Q: What does DFT-PBEsol give for HfZrS4 (space group P2/m)?
A: The calculated band gap is 0.62 eV.

Task: estimate the DFT-PBEsol result for lonsdaleite (C) (space group P63/mmc).
Answer: bulk modulus 452 GPa
As measured, C (diamond, Fd-3m) has a bulk modulus of 442 GPa (ultrasonic measurement).

Q: What does PET-MAD-S 1.6 (machine-learned potential) give for a neutral hydrogen interstitial defect in ordered Ta0.5Nb0.5N (space group P-6m2) (relative to the pure elements, supercell of 36 atoms)?
A: The formation energy is 1.12 eV.

Q: What does PBE+D3(BJ) give for an ordered CdS0.5Se0.5(11-20) slab (space group R3m) (slab thickness = 8.4 Å)?
A: The electron affinity is 4.24 eV.